Task: estimate the DFT-r2SCAN result for Bi2O3 in R3.
Answer: cell volume per atom 22.6 Å^3/atom
As measured, Bi2O3 (P-421c) has a volume of 16.91 Å³/atom (diffraction).

Task: estimate the DFT-r2SCAN result for TbBa5Te3 in P-1.
Answer: cell volume per atom 47.7 Å^3/atom

Q: What does DFT-r2SCAN give for TiTa2O8 in F222?
A: The cell volume per atom is 12.0 Å^3/atom.

Q: What does DFT-r2SCAN give for Ga4Co4Er3 in I-43m?
A: The cell volume per atom is 17.1 Å^3/atom.

Task: estimate the DFT-PBEsol result for Co5Zr in F-43m.
Answer: cell volume per atom 12.1 Å^3/atom

Q: What does DFT-r2SCAN give for NiCuCaTe3 in P4/nmm?
A: The cell volume per atom is 27.8 Å^3/atom.

Task: estimate the DFT-r2SCAN result for AuPt2Pd in C2/m.
Answer: cell volume per atom 15.7 Å^3/atom

Q: What does DFT-r2SCAN give for Ru2AuYO6 in P-3?
A: The cell volume per atom is 12.9 Å^3/atom.

Task: estimate the DFT-r2SCAN result for Mg5B4 in R-3m.
Answer: cell volume per atom 13.6 Å^3/atom

Q: What does DFT-r2SCAN give for Cd2Sc2O5 in Pbam?
A: The cell volume per atom is 12.2 Å^3/atom.

Q: What does DFT-r2SCAN give for Fe2ThGe2 in I4/mmm?
A: The cell volume per atom is 17.6 Å^3/atom.

Task: estimate the r2SCAN+rVV10 result for Nb5S8 in P312.
Answer: cell volume per atom 18.5 Å^3/atom